- NbMoS4 (P-6m2), Bi substituting for Mo, 1 in 4: GFN1-xTB (tight binding) (remark: doubtful: it relaxed to a cell whose proportions differ from the given one's by over 8%) DOS near EF (about ±0.4 eV) 0.676 states/eV per atom
- tetragonal LaGe2TaO8 (I-4m2, tetragonal): PBEsol (remark: doubtful) hole effective mass (harmonic mean over directions) 0.833 m₀
- BiSbTe3, freestanding sheet: AM05 (remark: doubtful) ionization potential (IP) 5.00 eV
- monoclinic Co2GeSi (P2_1, monoclinic), (001) facet, film thickness 4.5 Å: PBEsol E_vac − EF 4.69 eV
- InAlSbAs (P3m1), neutral Al vacancy (next to 4 As), 36-atom cell, from the pure elements: r2SCAN (remark: doubtful) defect formation energy 3.36 eV
- KAlTi2O6 (Amm2), (110) surface, 6.4 Å film: PBEsol electron affinity 3.37 eV
- orthorhombic VSn2 (Fddd, orthorhombic), (010) facet, film thickness 4.7 Å: PET-OMat-S (machine-learned potential) surface energy per unit area 0.87 J/m2
- AcH2 (Fm-3m), (111) surface, 13.5 Å film: PBEsol surface energy per unit area 0.67 J/m2
- rhombohedral MoSeTe (R3m, rhombohedral), freestanding sheet, 1 ML: r²SCAN+D3(BJ) hole effective mass (harmonic mean over directions) 0.761 m₀
- half-Heusler NiMnSb (F-43m, cubic): PBEsol atomic volume 16.4 A^3/atom [experiment: volume = 17.29 Å³/atom (diffraction)]
- hexagonal cesium nickel chloride (CsNiCl3) (P6_3/mmc, hexagonal), (11-20) facet, film thickness 14.2 Å: PBEsol surface energy per unit area 0.18 J/m2
- corundum-type In2O3 (R-3c), (0001) surface, 7.4 Å film: PBE surface energy per unit area 0.98 J/m2
- wurtzite aluminum nitride, neutral nitrogen vacancy defect, 36-atom host supercell: LDA (remark: doubtful: the moment doesn't fit the electron count, so bands are partly filled on this k-mesh) total spin moment ms of the cell 0.555 μB, maximum site-projected spin moment 0.087 μB
- trigonal tellurium (Te) (P3_121, trigonal), chlorine substitutional, 1 out of 27: WC (remark: doubtful: it includes the strain energy of another functional's geometry) energy of substitution -0.33 eV
- rhombohedral cadmium chloride (CdCl2) (R-3m, rhombohedral): HSE06+D3(BJ) theoretical electronic band gap 4.88 eV [experiment: band gap = 6.4 eV (single crystal, near-normal-incidence reflectance)]
- orthorhombic FeCoNi2 (Pmmm, orthorhombic), (110) facet, film thickness 4.0 Å: PBE theoretical electronic band gap 0.00 eV
- tetragonal Na4MgTe2BrCl (I4mm, tetragonal): LDA atomic volume 24.7 A^3/atom
- Hf2Ni3Si4 (Cmce), (110) surface, 4.8 Å film: r2SCAN surface energy per unit area 2.04 J/m2
- cubic Sn5C3 (P-43m, cubic): PBEsol lattice parameter along the a axis 5.432 Å
- tetragonal Ga2AlSb3 (I-4m2, tetragonal): PET-OMAD-S+D3(BJ) (machine-learned potential) atomic volume 27.7 A^3/atom
- monoclinic In6P5As (Cm, monoclinic): PBEsol smallest interatomic separation 2.536 Å
- CSi2 (P-3m1), (10-10) surface, 5.5 Å film: PET-OMat-S (machine-learned potential) surface energy per unit area 1.36 J/m2
- trigonal HfMoCN (P3m1, trigonal), (11-20) facet, film thickness 8.9 Å: PBEsol mean NN distance 2.103 Å, slab thickness d between the centres of the outermost atoms 7.598 Å, smallest interatomic separation 1.982 Å
- tetragonal TaAg (P4/nmm, tetragonal), (001) facet, film thickness 6.0 Å: WC DOS near EF (about ±0.2 eV) 2.106 states/eV per atom